According to PET-OMat-S (machine-learned potential), Ge$_3$Si in C2/m has an E$_{form}$ of 0.0 eV atom⁻¹. According to PET-OMat-S (machine-learned potential), In2Ga3Al3N8 in Pm has a B$_0$ of 159 GPa. At the r2SCAN+rVV10 level, Ge$_3$O$_8$Sn$_5$ in Cm shows a computed electronic band gap of 1.9 eV. At the PBE0 level, α-trigermanium tetranitride (+1.5% biaxial strain in the (0001) plane) shows a computed electronic band gap of 4.3 eV. At the GGA-PBEsol level, CuMn$_2$NiSb$_2$ in R3m (-0.8% uniaxial strain along [0001]) shows a cell volume per atom of 17 Å3/atom. At the AM05 level, PtPdSi2 in Pmn21 shows an E$_{form}$ of -0.7 eV atom⁻¹. At the GGA-PBEsol level, titanium aluminium carbide 312 (Ti$_3$AlC$_2$) in P6$_3$/mmc (+1% biaxial strain in the (0001) plane) shows a lattice constant a of 3.082 Å, a c of 18.42 Å, a ρ$_{calc}$ of 4.266 g cm⁻³, a nearest-neighbor distance averaged over all atoms of 2.226 Å, a shortest C–X distance (X in the first shell) of 2.070 Å and a longest C bond length in the first coordination shell of 2.190 Å. In experiments on unstrained Ti3AlC2 (P63/mmc), a = 3.079, c = 18.589 Å (polycrystal, Rietveld refinement). In experiments on unstrained Ti3AlC2 (hexagonal MAX phase, P63/mmc), the density is 4.25 g/cm³ (theoretical density). According to r²SCAN, sodium hexafluoroindate (Na$_3$InF$_6$) in Fm-3m has a cell volume per atom of 15 Å3/atom. At the LDA level, NiPd in P-6m2 (+2.25% biaxial strain in the (10-10) plane) shows an electronic density of states near the Fermi level (within about 0.2 eV) of 2.009 states/eV per atom, an average Fermi velocity of 2.161 10⁵ m/s, a spin polarization near E$_F$ of -77.50 % and a maximum atom-resolved spin moment of 0.791 μ_B. At the MACE-MPA-0 (machine-learned potential) level, CuIn$_2$O$_6$Sn in P-6m2 shows a cell volume per atom of 13 Å3/atom. According to LDA, GeSiP2 in P3m1 (at 2 GPa) has a cell volume per atom of 21 Å3/atom. According to GGA-PBE, scandium orthoaluminate (ScAlO$_3$) in R-3 (remark: doubtful) has a hole effective mass (harmonic mean over directions) of 1.961 m0.